Calculated properties

compound	symmetry	case	method	remark	result	observed
Ge4SSe3	P4/mmm	-	DFT (PBEsol)	-	bulk modulus 68 GPa	-
Mo2HfN3	P6_3/mmc	-	RPBE	-	density of states within about 0.4 eV of the Fermi level 0.335 states/eV per atom	-
Ti2HfSe6	-	atomically thin sheet, uniaxially strained in-plane by -1.2%, normal to a shortest lattice vector	PET-OMat-S (machine-learned potential)	-	energy relative to the unstrained cell 0.917 meV/atom; uniaxial stress, positive in tension -0.682 N/m	-
CdZnSSe	Pm	-2% strain applied along the [010] axis	DFT (PBEsol)	-	hole mass (harmonic mean over directions) 0.230 m_e	-
Hf3Si3N8	Pm	-	DFT (PBE)	doubtful	hole mass (harmonic mean over directions) 1.537 m_e	-
PdPt5Ge2Si	Amm2	P = 6 GPa	r²SCAN+rVV10	-	density of states within about 0.2 eV of the Fermi level 0.204 states/eV per atom	-
Ti2ZrBa3O9	Pmm2	P = 2.5 GPa	DFT (r2SCAN)	-	calculated smallest direct gap 2.931 eV	-
Hf2Na2O5	P4/mmm	-	AM05	-	calculated band gap 1.96 eV	-
MnFe2O4	Fd-3m	-	WC	-	net magnetic moment 1.00 μB/atom	saturation moment per atom 0.629 μB (spinel)
S	C2/m	-	DFT (LDA)	-	volume 16.4 Å³/atom	S (Fddd): volume 25.32 Å³/atom (diffraction)
Sc3In2N5	Immm	-	DFT (PBEsol)	without LO-TO splitting	highest zone-center phonon frequency 603 cm-1	-
V7Ta3Ge6	P-62m	-	SevenNet-0 (machine-learned potential)	without LO-TO splitting	highest zone-center phonon frequency 257 cm-1	-
Pt3CoSi8	Cmmm	constrained to the CoNi3Si8 lattice	DFT (PBE)	-	calculated band gap 0.00 eV	-
SnZrPb2O6	R3m	-	DFT (PBE)	-	calculated band gap 3.05 eV	-
Cu3Pt2Co3	P4mm	strained +1.8% in shear between [001] and [110]	DFT (PBEsol)	-	net magnetic moment 0.72 μB/atom	-
PdCrO2	C2/m	+3% uniaxial strain along [010], other dimensions held	DFT (LDA)	-	density of states within about 0.4 eV of the Fermi level 0.339 states/eV per atom; largest spin moment on one atom 2.027 μB; energy relative to the unstrained cell 8.850 meV/atom; uniaxial stress, positive in tension 8.827 GPa	unstrained PdCrO2 (delafossite, R-3m): ordered moment 2.2 μB (single crystal, for Cr, 2 K, single-crystal neutron diffraction)